Simulation summary

| Compound | Symmetry | Theory | Volume per atom [Å³ per atom] | experiment |
|---|---|---|---|---|
| Ba3RuPd4Au4 | P2 | r2SCAN+rVV10 | 21.0 | - |
| Cl6CsMgTl | P312 | PET-MAD-S 1.6+D3(BJ) (machine-learned potential) | 32.5 | - |
| Ag5Au6Sn | C2/m | GGA-PBEsol | 17.3 | - |
| BeS2Se2Zn3 | R3m | HSE | 20.0 | - |
| AgBiNi6 | P4/mmm | LDA | 12.3 | - |
| Al3Cu2Pt3 | P4mm | GGA-PBEsol | 14.1 | - |
| Co2Fe2Mn3 | R-3m | MEAM (force field) | 11.8 | - |
| AsNi2Sn | Pmmn | GGA-PBEsol | 15.2 | - |
| Au4La5Ni4Y | P-1 | MACE-MPA-0 (machine-learned potential) | 23.9 | - |
| Co5Mn | P4/mmm | MEAM (force field) | 11.2 | - |
| Au2MgSn | Fm-3m | r²SCAN | 19.4 | - |
| Sc8As4SbPSe2 | C2/m | GGA-PBEsol | 20.2 | - |
| ordered Zr0.75Ti0.25Pd3 | P-3m1 | HISS | 15.6 | - |
| Sn2SiTe2SeS | Cm | r²SCAN | 35.2 | - |
| Mg3ZnSeS2Te | Pmm2 | r²SCAN | 25.0 | - |
| δ-Al3Pd2 | - | MACE-MPA-0 (machine-learned potential) | 16.2 | - |
| ordered Ba0.5Ca0.5As | P-6m2 | HSE | 31.5 | - |
| MgZnS2 | I-42d | HSE | 21.3 | - |
| GeO8SiSr4 | Cmmm | N12 | 12.2 | - |
| Bi3S2SbSe2Te2 | Pm | HSE06+D3 | 29.8 | - |
| OsRuSiTi | F-43m | r²SCAN | 13.4 | - |
| As4GeHg2Sn | I-4 | r²SCAN | 27.0 | - |
| wolframite-type FeO4W | - | r²SCAN | 11.0 | volume = 11.25 Å³/atom (diffraction) |
| Pb2CdTe3 | Immm | PET-OMat-S (machine-learned potential) | 33.2 | - |